Computed values

## ordered Sr0.5Ca0.5O in R-3m, No. 166
PBE+D3 results
calculated minimum direct energy gap: 3.567 eV

## ordered In0.5Ga0.5P in P3m1, No. 156
PBE results
calculated minimum direct energy gap: 0.492 eV
experiment: In0.5Ga0.5P (alloy, F-43m): band gap 1.98 eV

## ordered AlSe0.25S0.75 in P3m1, No. 156, lattice parameters set to Ga4SeS3 values
LDA results
calculated minimum direct energy gap: 2.146 eV

## Pb5SnSe6 in P2/m, No. 10, (010) biaxial strain, ε = -0.8%
HSE06 results
calculated minimum direct energy gap: 0.423 eV

## ordered Ba0.5Sr0.5TiO3 in Amm2, No. 38, +1.5% uniaxial strain parallel to [001]
r2SCAN results
calculated minimum direct energy gap: 2.870 eV
experiment: Ba0.5Sr0.5TiO3 (alloy, Pm-3m): smallest direct gap 3.96 eV (film, optical transmittance)

## Rb4TiSe4 in P-43m, No. 215
PBEsol results
calculated minimum direct energy gap: 2.252 eV

## B2PN in P-4m2
PBE results
calculated minimum direct energy gap: 0.477 eV

## MgCd4ZnS6 in P3m1, No. 156, (10-10)-plane biaxial strain: +2.4%, cell clamped out of plane
HSE06@PBE results
calculated minimum direct energy gap: 2.121 eV

## ordered Ba0.5Ca0.5FI in R3m, No. 160
LAK results
calculated minimum direct energy gap: 3.841 eV

## MgSnZn2O4 in C2/m, at 4 GPa
HSE06@PBE results
calculated minimum direct energy gap: 2.026 eV

## antifluorite potassium selenide in Fm-3m, No. 225
GW (G0W0 from PBE) results
calculated minimum direct energy gap: 3.957 eV

## ordered LiIn0.5Ga0.5O2 in C2/m, No. 12
PBEsol results
calculated minimum direct energy gap: 3.041 eV